r²SCAN gives a neutral C vacancy (site 1 of 3) in TiTa3Nb2C3 (space group P3m1) (36-atom cell, from the pure elements) a formation energy of 3.3 eV.

GGA-PBEsol gives an Au dopant on a P site (Au_{P}) in wurtzite-derived Mg₂PN₃ (substituted fraction x = 1/6) a calculated widest gap near the Fermi level of 2.317 eV and a calculated gap between filled and empty levels of 0.000 eV. Experimentally, undoped Mg2PN3 (Cmc21) has a band gap of 5.0 eV (powder, diffuse reflectance).

r²SCAN predicts that KNaMnH6 (space group F-43m) (remark: doubtful: the cell and its end members may not have kept one structure) has an energy of mixing from K2MnH6 and Na2MnH6 in the Fm-3m structure of 16.80 meV/atom.

LDA predicts that Sc₂BiSbSe₆ (space group Cm, No. 8) has a hole mass (harmonic mean over directions) of 0.457 m_e.

WC predicts that the (110) surface of Ti5Rh4Pt (space group P4/mmm) (8.2 Å film) has a work function of 3.9 eV.

PET-OMat-S (machine-learned potential) predicts that TaCo4Ga3 (space group I4/mmm) has a volume of 13 Å³/atom.

GGA-PBEsol gives a Se dopant on an O site (Se_{O}) in Ti₆O (space group P3̄1c, No. 163) (substituted fraction x = 1/6) a substitution energy of 5.3 eV.

MS-B86bl gives neutral antisite Ru on the Ta sublattice (Ru_{Ta}) (14-fold site) in Ta₃WRu₂ (space group P4/mmm, No. 123) (relative to the pure elements, supercell of 24 atoms) (remark: doubtful: it includes the strain energy of another functional's geometry) a formation energy of 1.3 eV.

r²SCAN gives InGa4P2As3 (space group I-4m2) a lattice constant a of 4.008 Å and a lattice constant c of 28.40 Å.

GGA-PBEsol predicts that K₇NaO₄ (space group Imm2, No. 44) has an energy of mixing from K2O and Na2O in the P42/mnm structure of 9.675 meV/atom.

HSE gives a (100) film of Pd7Ni5 (about 11 Å thick, with Cu for the outermost Ni) (remark: doubtful: the cells may be in different spin or electronic states, so their differences needn't come from the stated change) a density of states within about 0.2 eV of the Fermi level of 0.327 states/eV per atom, a spin polarisation near the Fermi level of -30.27 % and a largest spin moment on one atom of 1.431 μB.

r2SCAN+D3(BJ)-ATM+SOC gives Lu₃Pd₄ (space group R3̄, No. 148) a density of states within about 0.4 eV of the Fermi level of 0.444 states/eV per atom.

r²SCAN gives a neutral Zn monovacancy (V_{Zn}) in Mg₅ZnIn₂ (space group C2/m, No. 12) (supercell of 32 atoms) a mean outward shift of the defect site's first shell of neighbours of 0.045 Å and a largest shift of a host atom of 0.188 Å.

HSE gives a neutral Nb vacancy in Ta3NbC2N2 (space group P-6m2) (32-atom cell) a density of states within about 0.4 eV of the Fermi level of 0.320 states/eV per atom.

LDA predicts that the Ca₂N₂I(010) surface (space group C2/c, No. 15) (4.1 Å thick film) has a density of states within about 0.2 eV of the Fermi level of 0.436 states/eV per atom.

LDA predicts that UFeSi (space group Pnma, No. 62) has a density of states within about 0.4 eV of the Fermi level of 1.573 states/eV per atom.

HSE gives the AgCdGaTe₃(010) surface (space group Cm, No. 8) (8.9 Å thick film) a mean distance to the nearest neighbour of 2.652 Å, a distance between the film's outermost nuclei of 7.452 Å and a shortest distance between two atoms of 2.545 Å.

GGA-PBEsol gives beta-LiSn a formation energy of -0.4 eV/atom. Experiment gives LiSn (ζ) a formation enthalpy of -70.2 kJ/mol.

HSE predicts that a film with its surfaces parallel to the (101̄0) planes of Mo₂GaC (approximately 8 Å thick) has a work function of 4.2 eV.

r2SCAN+D4 gives a neutral K vacancy in KBr3 (space group R-3m) (32-atom cell) a net spin moment of the cell of 1 μB and a largest spin moment on one atom of 0.051 μB.

PBEsol+D3 predicts that Bi₂IBr₅ (space group P1, No. 1) (remark: doubtful: it includes the strain energy of another functional's geometry) has an energy of mixing from BiBr3 and BiI3 in the R-3 structure of 3.202 meV/atom.

r2SCAN+D3(BJ) gives a neutral Ba vacancy in BaO8Cl2 (space group Fddd) (44-atom cell) a net spin moment of the cell of 2 μB and a largest spin moment on one atom of 0.118 μB.

GGA-PBEsol predicts that CaCdV₂O₇ (space group C2, No. 5) has an electron effective mass of 1.94 m_e.

HSE gives a neutral As monovacancy (V_{As}) (next to 4 Ga) in InGa₃P₂As₂ (space group Pmm2, No. 25) (supercell of 32 atoms) (remark: doubtful) a net spin moment of the cell of 0.500 μB and a largest spin moment on one atom of 0.082 μB.

r²SCAN predicts that the Sr₃NBi(112̄0) surface (space group P6₃/mmc, No. 194) (14.5 Å thick film) has a work function of 2.4 eV.

LDA gives Hf₂O (space group P4₂/mnm, No. 136) a density of states within about 0.4 eV of the Fermi level of 0.483 states/eV per atom.

HSE predicts that a neutral Ru monovacancy (V_{Ru}) (next to 4 Nb and 8 Ru) in TaNbRu₅Co (space group P4/mmm, No. 123) (relative to the pure elements, supercell of 32 atoms) (remark: doubtful: it includes the strain energy of another functional's geometry) has a formation energy of 2.6 eV.

vdW-DF3-opt1 predicts that a Zr dopant on an Y site (Zr_{Y}) (16-fold site) in Y₃Cu₇Zn₂ (space group C2/m, No. 12) (substituted fraction x = 1/9) (remark: doubtful: it includes the strain energy of another functional's geometry) has a substitution energy of 0.5 eV.

r²SCAN predicts that the Ca₄Ir(001) surface (space group I4₁/amd, No. 141) (4.0 Å thick film) has a density of states within about 0.4 eV of the Fermi level of 0.645 states/eV per atom.

HSE predicts that a Cl dopant on a S site (Cl_{S}) (site 1 of 5) in Cd₂Zn₅S₅Te₂ (space group R3m, No. 160) (substituted fraction x = 1/15) (remark: doubtful) has a net spin moment of the cell of 0.000 μB and a largest spin moment on one atom of 0.000 μB.

r²SCAN gives Sb substituting for Sn in a sheet of SnO2 (1 in 12) (remark: doubtful: two programs disagree under PBEsol) a substitution energy of 1.9 eV.

HSE gives Cd₅SSe₂Te₂ (space group Cm, No. 8) a calculated widest gap near the Fermi level of 1.324 eV and a calculated gap between filled and empty levels of 1.324 eV.